{"formula": "FeNbO4", "sg": "Cmmm", "xc": "DFT-HSE06", "theoretical band gap [eV]": 2.92, "experiment": "FeNbO4 (phase not stated): optical gap 2.05 eV (indirect, photoelectrolysis quantum efficiency)"}
{"formula": "BaCa2PAs", "sg": "P4mm", "case": "biaxial ε∥ = -0.8%, (100) plane", "xc": "HSE06@PBE", "theoretical band gap [eV]": 2.28}
{"formula": "KMgSb", "sg": "P4/nmm", "case": "-4.5% biaxial (001) strain at constant perpendicular cell length", "xc": "DFT-PBEsol", "theoretical band gap [eV]": 1.44}
{"formula": "MgCd2ZnO4", "sg": "P3m1", "xc": "HSE06@PBE", "theoretical band gap [eV]": 1.77}
{"formula": "LaNi4Cu", "sg": "P-6m2", "case": "under uniaxial strain of +1.5% in the [0001] direction", "xc": "SCAN", "theoretical band gap [eV]": 0.00, "experiment": "unstrained LaNi4Cu (Haucke compound, P6/mmm): band gap 0 eV (a metal, no gap)"}
{"formula": "CoNiGeSi", "sg": "P21", "xc": "WC", "theoretical band gap [eV]": 0.00}
{"formula": "HfGeO4", "sg": "I41/a", "xc": "HSE06@PBE", "theoretical band gap [eV]": 6.24}
{"formula": "MgZnO2", "sg": "P-6m2", "case": "biaxial ε∥ = -1.5%, (10-10) plane", "xc": "HSE06@PBE", "theoretical band gap [eV]": 2.99, "experiment": "MgZnO2 (alloy, P63mc): band gap 4.5 eV (film)"}